First-principles data

At the SCAN level, the (001) surface of anatase-type ZrO2 (space group I41/amd) (10.7 Å film) shows an ionization potential of 6.2 eV.

According to PBEsol, an isolated sheet of HgSbSe3 has an ionization potential of 5.5 eV.

At the PBE level, the (11-20) surface of strontium silver arsenide (SrAgAs) (space group No. 194) (film thickness 8.9 Å) shows an ionization potential of 3.7 eV.

At the PBEsol level, a (001)-oriented film of indium tantalum oxide (InTaO4) (about 8 Å thick, with tellurium in place of the outermost oxygen) shows an ionization potential of 4.8 eV.

According to PBE+D3(BJ), an isolated sheet of ordered In0.5Ga0.5S0.5Se0.5 (space group No. 160) (2-layer) (remark: doubtful) has an ionization potential of 5.9 eV.

At the PBE level, the (010) surface of InAl2AsSb2 (space group No. 8) (film thickness 4.4 Å) shows an ionization potential of 5.1 eV.

According to PBE, an isolated sheet of BiSc3Se2Te3S (remark: doubtful) has an ionization potential of 5.8 eV.

According to PBE0@PBE, the (010) surface of tantalum oxide (Ta2O5) (space group No. 65) (film thickness 13.0 Å) has an ionization potential of 7.2 eV.

At the LDA level, the (10-10) surface of wurtzite ZnSe (space group No. 186) (film thickness 3.5 Å) shows an ionization potential of 5.9 eV. When ZnSe (F-43m) is measured, the ionisation energy is 6.76 eV.

At the RPBE level, the (100) surface of BaZnPF (space group P4/nmm) (6.3 Å film) shows an ionization potential of 3.6 eV.

According to PBEsol, the (10-10) surface of mercury selenide (HgSe) (space group No. 154) (film thickness 4.9 Å) has an ionization potential of 5.3 eV. Experiment gives HgSe (F-43m) an ionisation energy of 5.8 eV (photoelectric threshold).

According to PBEsol, the (010) surface of magnesium zinc selenide (MgZn2Se3) (space group No. 44) (film thickness 6.1 Å) has an ionization potential of 6.1 eV.

At the PBE level, the (110) surface of indium phosphide (InP) (film thickness 12.6 Å) shows an ionization potential of 5.2 eV. As measured, it has an ionisation energy of 5.85 eV ((110) face, photoemission).

At the TPSS level, the (0001) surface of ordered Si0.5Sn0.5 (space group No. 194) (6.9 Å slab, dangling bonds saturated with H) shows an ionization potential of 4.8 eV.

According to r²SCAN, an isolated sheet of WSeTe (space group No. 164) (2-layer) (remark: doubtful) has an ionization potential of 5.5 eV.

According to HSE06, the (11-20) surface of wurtzite InSb (film thickness 9.2 Å) has an ionization potential of 5.1 eV. Experiment gives InSb (F-43m) an ionisation energy of 4.8 eV (photoemission threshold).

According to PBEsol, the (100) surface of α-cristobalite GeO2 (film thickness 7.4 Å) has an ionization potential of 7.5 eV.

According to PBE, the (11-20) surface of Li2GeWO6 (space group No. 148) (film thickness 7.6 Å) has an ionization potential of 7.3 eV.

At the PBE+D3(BJ) level, the (001) surface of rocksalt CsCl (film thickness 3.4 Å) shows an ionization potential of 5.4 eV. In experiments on CsCl (Pm-3m), the ionisation energy is 7.71 eV (photoelectric threshold).

At the PBE level, the (100) surface of titanium tin oxide (TiSnO4) (space group No. 119) (film thickness 3.9 Å) shows an ionization potential of 7.7 eV.

According to PBEsol, the (11-20) surface of silver chromium sulfide (AgCrS2) (space group No. 160) (film thickness 6.9 Å) has an ionization potential of 4.8 eV.

According to RPBE, the (10-10) surface of Ga3PAs2 (space group No. 186) (film thickness 3.4 Å) has an ionization potential of 5.1 eV.

At the HSE06@PBE level, the (10-10) surface of wurtzite AlP (space group No. 186) (film thickness 10.0 Å) shows an ionization potential of 6.2 eV.

At the PBEsol level, the (110) surface of diamond (C) (10.1 Å slab, dangling bonds saturated with H) shows an ionization potential of 3.1 eV.